When WGeSi (Cm, no. 8) (under biaxial strain of +1% in the (001) plane) is calculated with PET-OMat-S (machine-learned potential), the average volume per atom is 15 Å³/atom.
We ran PW91 on AuSn3 (I4/mmm, no. 139) (remark: doubtful: it includes the strain energy of another functional's geometry) and found that its formation energy is 0.1 eV atom⁻¹.
We ran PBE on PbCd5Se6 (P3m1, no. 156) ((0001)-plane biaxial strain: +2.4%, cell clamped out of plane) and found that its mean distance to the closest neighbouring atom is 2.752 Å, its shortest Pb–neighbor distance in the first coordination shell is 2.941 Å and its first-shell Pb bond distance (max.) is 3.177 Å.
When LaPd2As2 (P4/mmm, no. 123) is calculated with PET-OMat-S (machine-learned potential), the C44 is 12.14 GPa, the polycrystalline Poisson's ratio ν (Hill average) is 0.368, the longitudinal acoustic velocity (polycrystalline average) is 3.891 km s⁻¹, the isotropic aggregate V_S is 1.776 km s⁻¹ and the elastic Debye temperature θ_D is 219.5 K. Measurements on LaPd2As2 (I4/mmm) find a Debye temperature of 261 K (calorimetric, low-temperature specific heat).
We ran PBEsol on epsilon-tantalum nitride (P-62m, no. 189) (under biaxial strain of -3% in the (0001) plane) and found that its a is 5.027 Å, its lattice parameter c is 2.948 Å, its theoretical density is 15.05 g/cm^3, its mean distance to the closest neighbouring atom is 2.044 Å, its shortest N–neighbor distance in the first coordination shell is 2.001 Å and its first-shell N bond distance (max.) is 2.131 Å. Experimentally, unstrained TaN (hexagonal, P-62m) has a density of 14.1 g/cm³ (directly measured, not X-ray density). Experimentally, unstrained TaN (ε, hexagonal, P-62m) has a = 5.185, c = 2.908 Å (powder, Debye-Scherrer X-ray diffraction).
When WReS4 (P-6m2, no. 187) is calculated with rev-vdW-DF2, the average volume per atom is 18 Å³/atom.
When Al3S4 (Fd-3m) is calculated with PBEsol, the N(E) within ~0.4 eV of E_F is 0.232 states/eV per atom.
When SbB3N4 (P-6m2, no. 187) is calculated with r2SCAN+rVV10 (remark: doubtful: it includes the strain energy of another functional's geometry), the formation energy is 1.1 eV atom⁻¹.